Computed values

GGA-PBEsol gives Al$_3$GaP$_3$As in Pmm2, no. 25 a polycrystalline transverse sound velocity of 3.800 km/s and an elastic Debye temperature θ$_D$ of 456.4 K.

GGA-PBEsol predicts that CrIr2 in Fmmm (remark: doubtful: it relaxed to a cell whose proportions differ from the given one's by over 8%) has a polycrystalline transverse sound velocity of 3.333 km/s and an elastic Debye temperature θ$_D$ of 467.1 K.

PET-OMAD-S (machine-learned potential) predicts that CdMg$_2$TeSe$_2$ in P2$_1$, no. 4 has a polycrystalline transverse sound velocity of 1.720 km/s and an elastic Debye temperature θ$_D$ of 187.9 K.

MACE-MPA-0 (machine-learned potential) predicts that Ca$_3$SrGe$_4$ in Cm, no. 8 has a polycrystalline transverse sound velocity of 2.766 km/s and an elastic Debye temperature θ$_D$ of 307.2 K.

r²SCAN predicts that TiSi2-type Al$_2$Ru has a polycrystalline transverse sound velocity of 4.303 km/s and an elastic Debye temperature θ$_D$ of 593.4 K. In experiments on Al2Ru (Fddd), the Debye temperature is 520 K (orthorhombic TiSi2 type, ceramic, from elastic constants, ultrasonic pulse echo).

GGA-PBEsol predicts that CdGaAlSTe3 in P1 has a polycrystalline transverse sound velocity of 1.872 km/s and an elastic Debye temperature θ$_D$ of 201.1 K.

GGA-PBEsol gives CuAu$_2$FrS$_2$ in C2/m, no. 12 a polycrystalline transverse sound velocity of 0.986 km/s and an elastic Debye temperature θ$_D$ of 106.8 K.

GGA-PBEsol predicts that Ti$_3$ZrN$_4$O$_2$ in Cm, no. 8 has a polycrystalline transverse sound velocity of 4.511 km/s and an elastic Debye temperature θ$_D$ of 665.3 K.